Q: What does DFT (PBEsol) give for ZrNb2Mo3Co7 (R3m, rhombohedral)?
A: The DOS within ~0.4 eV of EF is 1.274 states/eV per atom, the near-EF spin polarization is -2.45 % and the maximum local spin moment is 0.597 Bohr magnetons.

Q: What does DFT (PBEsol) give for CuNi4AlSe8 (F-43m, cubic)?
A: The DOS within ~0.4 eV of EF is 0.600 states/eV per atom.

Task: estimate the RPBE result for TaSiCSn (P3m1, trigonal) (at 20 GPa).
Answer: DOS within ~0.4 eV of EF 0.633 states/eV per atom

Q: What does DFT (PBE) give for MgRu6As2P2 (Amm2, orthorhombic) (+1% biaxial strain in the (001) plane)?
A: The DOS within ~0.4 eV of EF is 0.636 states/eV per atom, the strain energy is 2.624 meV per atom and the mean in-plane stress σ∥ (positive = tensile) is 3.069 GPa.

Task: estimate the DFT-LDA result for SnZr2WSe8 (P3m1).
Answer: DOS within ~0.4 eV of EF 0.287 states/eV per atom

Task: estimate the DFT-LDA result for Ge2Si4C (Cm, monoclinic) (-2% biaxial strain in the (010) plane).
Answer: DOS within ~0.4 eV of EF 0.075 states/eV per atom and mean in-plane stress σ∥ (positive = tensile) -5.129 GPa

Q: What does r2SCAN meta-GGA give for Co3Ni2Si10 (C2/m)?
A: The DOS within ~0.4 eV of EF is 0.195 states/eV per atom.

Task: estimate the DFT (PBE) result for GeSi7C7Sn (P3m1, trigonal) (-1% uniaxial strain along [0001]).
Answer: DOS within ~0.4 eV of EF 0.129 states/eV per atom

Task: estimate the DFT (PBEsol) result for Ta3Nb4WC4 (P3m1).
Answer: DOS within ~0.4 eV of EF 0.394 states/eV per atom

Q: What does DFT (PBEsol) give for Ta3SnSe6 (P63/mcm, hexagonal) (on the lattice of Ta3SnS6)?
A: The DOS within ~0.4 eV of EF is 0.303 states/eV per atom.

Task: estimate the DFT (PBEsol) result for HfZr2NbO8 (P-4m2, tetragonal) (remark: doubtful).
Answer: DOS within ~0.4 eV of EF 0.251 states/eV per atom

Q: What does r2SCAN meta-GGA give for Al2NCl (P3m1, trigonal) (at 4 GPa) (remark: doubtful)?
A: The DOS within ~0.4 eV of EF is 0.137 states/eV per atom.

Task: estimate the DFT-LDA result for Ti10CuSn6 (P-31m) (+1.5% shear strain between [1-100] and [11-20]).
Answer: DOS within ~0.4 eV of EF 0.977 states/eV per atom

Task: estimate the DFT (PBEsol) result for FeAu7 (I4/mmm, tetragonal) (-1% uniaxial strain along [110]).
Answer: DOS within ~0.4 eV of EF 0.728 states/eV per atom, maximum local spin moment 3.119 Bohr magnetons, strain energy 0.150 meV per atom and uniaxial stress (tension positive) -0.436 GPa

Task: estimate the r2SCAN meta-GGA result for Cu12Sn3Sb (Pmm2, orthorhombic).
Answer: DOS within ~0.4 eV of EF 0.231 states/eV per atom

Q: What does optB88-vdW give for ordered SnS0.25Se1.75 (P3m1, trigonal) (remark: doubtful)?
A: The DOS within ~0.4 eV of EF is 0.455 states/eV per atom.

Task: estimate the DFT (PBEsol) result for VNb2TaO8 (Cmm2, orthorhombic).
Answer: DOS within ~0.4 eV of EF 0.472 states/eV per atom, near-EF spin polarization 27.85 % and maximum local spin moment 1.934 Bohr magnetons

Q: What does PBE+D3(BJ) give for ordered Ta0.75Nb0.25S2 (Pmm2, orthorhombic) (-0.5% biaxial strain in the (010) plane) (remark: doubtful)?
A: The DOS within ~0.4 eV of EF is 0.621 states/eV per atom.

Task: estimate the r2SCAN meta-GGA result for NbSi6C7 (R3m, rhombohedral) (+1% biaxial strain in the (0001) plane).
Answer: DOS within ~0.4 eV of EF 0.157 states/eV per atom, strain energy 3.734 meV per atom and mean in-plane stress σ∥ (positive = tensile) 5.317 GPa

Q: What does vdW-DF give for WTi3Se5TeS2 (P3m1, trigonal) (+3% shear strain between [1-100] and [0001])?
A: The DOS within ~0.4 eV of EF is 0.367 states/eV per atom.

Q: What does r2SCAN meta-GGA give for NbWTi2O8 (Immm, orthorhombic) (+4.5% uniaxial strain along [100])?
A: The DOS within ~0.4 eV of EF is 0.612 states/eV per atom, the strain energy is 17.48 meV per atom and the uniaxial stress (tension positive) is 11.25 GPa.

Q: What does DFT (PBEsol) give for LuYIr6B4 (P6/mmm, hexagonal)?
A: The DOS within ~0.4 eV of EF is 0.346 states/eV per atom.

Task: estimate the rSCAN result for W4Mo2Ir3Ag3 (Pm, monoclinic) (-3% biaxial strain in the (001) plane).
Answer: DOS within ~0.4 eV of EF 0.588 states/eV per atom, strain energy 45.24 meV per atom and mean in-plane stress σ∥ (positive = tensile) -15.36 GPa

Task: estimate the r2SCAN meta-GGA result for CoGa3 (P42/mnm, tetragonal) (remark: doubtful: the average over energy may be far from the value at the Fermi level itself, and can even change the other way).
Answer: DOS within ~0.4 eV of EF 0.312 states/eV per atom

Q: What does DFT (PBEsol) give for Pb5Ge11 (P3m1) (+3% biaxial strain in the (0001) plane)?
A: The DOS within ~0.4 eV of EF is 0.211 states/eV per atom, the strain energy is 13.85 meV per atom and the mean in-plane stress σ∥ (positive = tensile) is 2.584 GPa.

Task: estimate the DFT (PBE) result for Nb2P5 (Pnma) (+1% biaxial strain in the (001) plane).
Answer: DOS within ~0.4 eV of EF 0.362 states/eV per atom, strain energy 2.924 meV per atom and mean in-plane stress σ∥ (positive = tensile) 2.984 GPa

Task: estimate the PBE+D3(BJ) result for NbW3S2Se6 (Cm, monoclinic) (+0.8% biaxial strain in the (001) plane) (remark: doubtful: the average over energy may be far from the value at the Fermi level itself, and can even change the other way).
Answer: DOS within ~0.4 eV of EF 0.270 states/eV per atom

Q: What does GFN1-xTB (tight binding) give for W3VS6Se2 (Imm2, orthorhombic)?
A: The DOS within ~0.4 eV of EF is 0.457 states/eV per atom.

In experiments on PVO4 (Cmcm), the ordered moment is 0.8 μB (for V, at 2 K, by neutron diffraction, on a powder).
Task: estimate the DFT (PBEsol) result for PVO4 (Cmmm, orthorhombic) (+2.4% biaxial strain in the (001) plane, other dimensions held).
Answer: DOS within ~0.4 eV of EF 0.389 states/eV per atom, maximum local spin moment 1.079 Bohr magnetons, strain energy 18.63 meV per atom and mean in-plane stress σ∥ (positive = tensile) 13.41 GPa

Q: What does r2SCAN+rVV10 give for WTiMo2S8 (Pmm2, orthorhombic)?
A: The DOS within ~0.4 eV of EF is 0.268 states/eV per atom.

Q: What does WC give for Au2S3I (R-3m)?
A: The DOS within ~0.4 eV of EF is 0.569 states/eV per atom.

Task: estimate the PW91 result for cubic dititanium carbide (-0.8% biaxial strain in the (110) plane).
Answer: DOS within ~0.4 eV of EF 0.540 states/eV per atom